Within MACE-MPA-0 (machine-learned potential), Nb2Pd in I4/mcm (remark: without LO-TO splitting) is found to have a highest phonon wavenumber at q = 0 (without LO–TO splitting) of 254 cm^-1.

Within CAM-B3LYP, Pb1 S1 Se1 Sn1 in R3m, no. 160 (remark: doubtful: it relaxed to a cell whose proportions differ from the given one's by over 8%) is found to have a calculated VBM–CBM gap of 3.14 eV.

antiperovskite Ti3InN (-1% biaxial strain in the (001) plane) was studied in vdW-DF3-opt1, where its elastic strain energy equals -0.151 meV/atom and its mean in-plane stress σ∥ (positive = tensile) equals -0.489 GPa.

Ca3 S1 Te2 in I4/mmm, no. 139 (on the lattice of Sr3STe2) was studied in MN15, where its calculated minimum direct band gap equals 4.191 eV.

Within rev-vdW-DF2, NiAu3 intermetallic in P4/mmm, no. 123 (-4.5% biaxial strain in the (001) plane) is found to have a near-Fermi-level density of states (DOS, window half-width ≈ 0.2 eV) of 0.625 states/eV per atom and an average vF of 5.131 10⁵ m/s.

calcium cobalt gold germanide (CaCoAuGe2) in F222, no. 22 was studied in HSE12s, where its near-Fermi-level density of states (DOS, window half-width ≈ 0.4 eV) equals 0.276 states/eV per atom, its spin polarization P close to the Fermi level equals -2.02 % and its highest spin moment of any atom equals 2.058 μB.

Within r2SCAN, TaMo intermetallic in Imma, no. 74 is found to have a density of 13.77 g/cm^3, a mean nearest-neighbour distance of 2.746 Å, an a-axis length of 3.218 Å, a unit-cell parameter b of 4.488 Å, a cell length c of 9.248 Å and an average Ta-site bond length (14 nearest neighbors) of 2.977 Å.

Within RPA@r²SCAN, MgSnGe2O6 in R3 is found to have a ΔHf of -1.91 eV/atom.

Experiment gives unstrained Ta2O5 (Amm2) a band gap of 4.0 eV (powder, diffuse reflectance). Ta2O5 in Cmmm (+1.2% biaxial strain in the (100) plane) was studied in DD-RSH-CAM+SOC, where its calculated minimum direct band gap equals 5.238 eV.

sodium indium lead oxide (NaInPbO4) in I-4, no. 82 was studied in r2SCAN, where its ΔHf equals -1.24 eV/atom.

rubidium potassium magnesium antimonide (RbKMg2Sb2) in P4mm, no. 99 was studied in vdW-DF-cx, where its effective mass of electrons equals 0.14 m_e.

Within mTASK, barium gallium lead oxide (BaGa2PbO6) in R-3, no. 148 (remark: doubtful) is found to have a hole effective mass mh* harmonically averaged over directions of 1.984 m_e.

Within PBEsol, HfTaAl intermetallic in Ima2, no. 46 is found to have a near-Fermi-level density of states (DOS, window half-width ≈ 0.2 eV) of 0.487 states/eV per atom, a modulus of rigidity (Hill average) of 76.64 GPa, a Young's modulus (Voigt–Reuss–Hill average) of 196.5 GPa, an unscreened plasma energy averaged over polarisation directions of 2.932 eV, a direction-averaged ρλ of 22.40 10⁻¹⁶ Ω m² and a ν_VRH of 0.282.

Ca1 Mg2 N1 P1 in P4/mmm, no. 123 was studied in PBEsol, where its imaginary refractive index (193 nm) equals 1.805.

strontium calcium hafnium oxide (SrCaHf2O6) in Imm2, no. 44 was studied in r2SCAN (remark: without LO-TO splitting), where its highest phonon wavenumber at q = 0 (without LO–TO splitting) equals 816 cm^-1.

Within r2SCAN, lutetium scandium titanium oxide (LuScTi2O7) in C2, no. 5 is found to have an average ε∞ of 4.150 and a zero-frequency electronic refractive index (directional average) of 2.037.